Simulation summary

Compound & Symmetry & Case & Theory & Remark & Result & experiment \\
\hline
BiY6Se5 & C2/m, monoclinic & neutral N interstitial, 36-atom simulation cell & PBEsol & - & mean density of states in a window of roughly ±0.4 eV centred on E_F 0.407 states/eV per atom & - \\
Sn2Pt4YCa & P-6m2, hexagonal & Ag-for-Pt substitution (next to 3 Ca, 4 Pt, 3 Sn and 1 Y), 1 of 16 replaced & AM05 & - & mean density of states in a window of roughly ±0.4 eV centred on E_F 0.474 states/eV per atom & - \\
GaNbTiC & P-6m2, hexagonal & - & r²SCAN+D3(BJ)-ATM & - & mean density of states in a window of roughly ±0.4 eV centred on E_F 0.302 states/eV per atom & - \\
Al8Fe4Np & I4/mmm, tetragonal & - & MS1 & doubtful & mean density of states in a window of roughly ±0.4 eV centred on E_F 0.808 states/eV per atom; spin polarization around the Fermi energy -61.66 %; maximum atom-resolved spin moment 3.700 Bohr magnetons & - \\
Sn2ZnCu3O6 & P4mm, tetragonal & - & rev-vdW-DF2 & doubtful: two programs disagree under rev-vdW-DF2 & mean density of states in a window of roughly ±0.4 eV centred on E_F 0.408 states/eV per atom & - \\
GaZn8Mg3 & Cm, monoclinic & neutral Zn vacancy (site 5 of 6), 36-atom simulation cell & LDA & - & mean density of states in a window of roughly ±0.4 eV centred on E_F 0.283 states/eV per atom & - \\
Cr3Ti3CN5 & P3m1, trigonal & neutral Cr vacancy (site 3 of 3), 48-atom simulation cell & v2-sregTM & not the ground state & mean density of states in a window of roughly ±0.4 eV centred on E_F 0.482 states/eV per atom; spin polarization around the Fermi energy 42.88 %; net spin magnetic moment per cell 27.39 Bohr magnetons; maximum atom-resolved spin moment 2.660 Bohr magnetons & - \\
GaTi8C4 & I4/m, tetragonal & Zr-for-Ti substitution (site 2 of 2), dopant: Zr, 6.25% & MS0 & - & mean density of states in a window of roughly ±0.4 eV centred on E_F 0.551 states/eV per atom & - \\
Ga4NAs3 & Amm2 & Si substituting for Ga (next to 2 N), 1 in 16 & r²SCAN+SOC & - & mean density of states in a window of roughly ±0.4 eV centred on E_F 0.092 states/eV per atom & - \\
CuAg6 & I4/mmm, tetragonal & neutral Cu antisite on the Ag site (site 3 of 3), 35-atom simulation cell & r²SCAN & - & mean density of states in a window of roughly ±0.4 eV centred on E_F 0.265 states/eV per atom & - \\
L10 NiPt & P4/mmm & - & PBEsol & - & mean density of states in a window of roughly ±0.4 eV centred on E_F 1.511 states/eV per atom; spin polarization around the Fermi energy -32.86 %; maximum atom-resolved spin moment 0.684 Bohr magnetons & Ni0.5Pt0.5 (alloy, Fm-3m): ordered moment = 0.28 μB (for Ni, magnetic diffuse neutron scattering) \\
TaPt & P4/nmm & neutral Pt-on-Ta antisite, 32-atom cell & PBEsol & - & mean density of states in a window of roughly ±0.4 eV centred on E_F 0.600 states/eV per atom & - \\
Sc2TiZnN & P4/mmm & neutral Sc vacancy, 30-atom cell & r²SCAN & - & mean density of states in a window of roughly ±0.4 eV centred on E_F 0.635 states/eV per atom & - \\
TiNb5C3 & R3 & - & HSE06 & - & mean density of states in a window of roughly ±0.4 eV centred on E_F 0.427 states/eV per atom & - \\
Cu7Si & Immm, orthorhombic & - & HSE06 & - & mean density of states in a window of roughly ±0.4 eV centred on E_F 0.200 states/eV per atom & - \\
Zn2AuPd8 & C2/m, monoclinic & - & mBEEF & - & mean density of states in a window of roughly ±0.4 eV centred on E_F 0.775 states/eV per atom & - \\
CuPbAsF & P4/nmm, tetragonal & - & PBEsol+U & - & mean density of states in a window of roughly ±0.4 eV centred on E_F 0.334 states/eV per atom & - \\
TaTiHf2N & P4/mmm, tetragonal & Zr-for-Hf substitution, 1 of 12 replaced & r²SCAN & - & mean density of states in a window of roughly ±0.4 eV centred on E_F 0.659 states/eV per atom & - \\
A15 AuTa3 & Pm-3n, cubic & Co-for-Au substitution, 1 of 8 replaced & HSE12s & - & mean density of states in a window of roughly ±0.4 eV centred on E_F 0.891 states/eV per atom & - \\
AuSr2 & Pnnm, orthorhombic & - & SOGGA & - & mean density of states in a window of roughly ±0.4 eV centred on E_F 0.646 states/eV per atom & - \\
Mn2FeCoN4 & I-4 & Cd substituting for Co, 1 in 4 & LDA & - & mean density of states in a window of roughly ±0.4 eV centred on E_F 0.755 states/eV per atom & - \\
Hf4ZnN3 & P63/mmc & Mg substituting for Zn, 1 in 6 & r²SCAN & - & mean density of states in a window of roughly ±0.4 eV centred on E_F 0.324 states/eV per atom & - \\
niobium subcarbide & P-3m1, trigonal & Ag-for-Nb substitution, 1 of 18 replaced & PBEsol & - & mean density of states in a window of roughly ±0.4 eV centred on E_F 0.471 states/eV per atom & - \\
GeSb3 & R-3m, rhombohedral & - & r²SCAN & - & mean density of states in a window of roughly ±0.4 eV centred on E_F 0.328 states/eV per atom & - \\
half-Heusler NiMgSb & - & - & BLYP & - & mean density of states in a window of roughly ±0.4 eV centred on E_F 0.499 states/eV per atom & - \\
Cu3AsS4 & I-42m & Te substituting for As, 1 in 5 & PBEsol & - & mean density of states in a window of roughly ±0.4 eV centred on E_F 0.341 states/eV per atom & - \\
C15 Al2Sc & Fd-3m, cubic & - & LDA & - & mean density of states in a window of roughly ±0.4 eV centred on E_F 0.562 states/eV per atom & - \\
Sn2NiPd9 & P4/mmm, tetragonal & - & PBEsol & not the ground state; doubtful & mean density of states in a window of roughly ±0.4 eV centred on E_F 1.062 states/eV per atom; Voigt–Reuss–Hill shear modulus 52.13 GPa; VRH-averaged elastic modulus E 143.1 GPa; elastic stiffness c11 224.8 GPa; elastic stiffness c12 167.3 GPa; elastic stiffness c13 169.4 GPa & - \\
Ir2Sc2O7 & Fd-3m, cubic & - & HSE06 & doubtful: the cell isn't fully relaxed & mean density of states in a window of roughly ±0.4 eV centred on E_F 0.356 states/eV per atom & - \\
ZnPd2Pt5 & C2/m, monoclinic & - & r²SCAN+SOC & - & mean density of states in a window of roughly ±0.4 eV centred on E_F 0.940 states/eV per atom & - \\
PbTa2K3O9 & P-3m1, trigonal & Ba-for-K substitution (site 1 of 2), 1 of 6 replaced & r²SCAN-L & - & mean density of states in a window of roughly ±0.4 eV centred on E_F 0.386 states/eV per atom & - \\
Pd7Ir & Fm-3m, cubic & neutral Pd vacancy (next to 2 Ir and 10 Pd), 32-atom simulation cell & PBEsol & - & mean density of states in a window of roughly ±0.4 eV centred on E_F 1.581 states/eV per atom & - \\